Computed values

compound	symmetry	system	method	remark	result	experiment
Zn3V2O8 (trizinc divanadate)	C2/m, monoclinic	-	HSE06	-	calculated smallest direct gap 4.629 eV	Zn3V2O8 (Cmce): band gap 2.96 eV (powder, UV-vis absorption edge with integrating sphere)
K2ZrPoO6	Fm-3m, cubic	-	PBEsol	-	formation energy -2.0 eV per atom	-
NbMo2CrN2	P4mm, tetragonal	+3% biaxial strain in the (001) plane, other dimensions held	HSE06	doubtful	net magnetic moment 0.4 μB per atom	-
CoPt2Cu2Al	Fmm2	at 3 GPa	PBEsol	-	volume 13 Å³ per atom	-
Hf6CuTe2	P-62m, hexagonal	-	PBEsol	-	density of states within about 0.2 eV of the Fermi level 0.461 states/eV per atom	-
SnBrI	Pnma, orthorhombic	+1.5% biaxial strain in the (001) plane, other dimensions held	evGW0@PBEsol	-	calculated smallest direct gap 3.453 eV	-
Mo2Al3	I4/mmm, tetragonal	-	PBEsol	-	volume 15 Å³ per atom	-
HgZn4SSe4	R3m, rhombohedral	-	LDA	doubtful: it includes the strain energy of another functional's geometry	formation energy -0.5 eV per atom	-
Mg3Hg2Se5	I-4m2, tetragonal	-	PET-MAD-S 1.6 (machine-learned potential)	-	elastic constant C44 24.23 GPa; Poisson's ratio (Hill average) 0.346; longitudinal speed of sound in a polycrystal 3.626 km/s; transverse speed of sound in a polycrystal 1.757 km/s; elastic Debye temperature 194.3 K	-
InGa4P3Sb2	Imm2, orthorhombic	+0.8% uniaxial strain along [001]	PBEsol	-	energy relative to the unstrained cell 0.306 meV/atom; uniaxial stress, positive in tension 0.558 GPa	-
V3Se4	P-1, triclinic	+0.75% uniaxial strain along [100]	PBEsol	-	lattice constant a 3.315 Å; lattice constant b 6.063 Å; lattice constant c 6.802 Å; density 6.506 g/cm³; mean distance to the nearest neighbour 2.458 Å; shortest distance from Se to its first shell of neighbours 2.413 Å	-
Ca4RuO6	R-3c, rhombohedral	-0.8% uniaxial strain along [0001]	r2SCAN	-	net magnetic moment 0.2 μB per atom	-
TlSe-type InGaSe2	I4/mcm	+2.4% biaxial strain in the (001) plane	HSE06	-	calculated band gap 0.3 eV	-
Hg3GeO4	P1, triclinic	-1.5% biaxial strain in the (100) plane	r²SCAN+D3(BJ)	-	mean electron effective mass 0.56 electron masses	-
MgPd5Ga2	I4/mmm, tetragonal	-	PBEsol	-	elastic constant C33 186.0 GPa; elastic constant C44 80.50 GPa; Poisson's ratio (Hill average) 0.344; longitudinal speed of sound in a polycrystal 4.786 km/s; transverse speed of sound in a polycrystal 2.335 km/s; elastic Debye temperature 319.6 K	-
TiTaNi2Al4	Pmm2, orthorhombic	-	r2SCAN	-	density 6.602 g/cm³; mean distance to the nearest neighbour 2.531 Å; lattice constant a 2.940 Å; lattice constant b 4.321 Å; lattice constant c 8.992 Å; mean distance from the Ta site to its 12 nearest neighbours 2.820 Å	-
LaNiAs	P63/mmc	-	PET-OMat-S (machine-learned potential)	-	volume 21 Å³ per atom	-
MnCu4Hg5	P4/mmm, tetragonal	-1.2% biaxial strain in the (001) plane	MACE-MPA-0 (machine-learned potential)	-	volume 17 Å³ per atom	-
HfZrTiSiSe8	I-4, tetragonal	-	r2SCAN	-	formation energy -1.0 eV per atom	-
FeCoPt	P63/mmc, hexagonal	-	PBEsol	without LO-TO splitting	highest zone-center phonon frequency 295 cm⁻¹	-
HfNi5	Cmmm, orthorhombic	-	HSE06	doubtful: it includes the strain energy of another functional's geometry	formation energy -0.2 eV per atom	-
Ge4SeTe3	Pm, monoclinic	-	PET-MAD-S 1.6 (machine-learned potential)	-	lowest optical phonon at the zone centre (negative if imaginary) 59.18 cm⁻¹	-
CrMo2O8	P-3m1	-	TASK	-	net magnetic moment 0.2 μB per atom	-
GaBr2I	C2/m, monoclinic	-	DD-RSH-CAM	-	calculated smallest direct gap 3.748 eV	-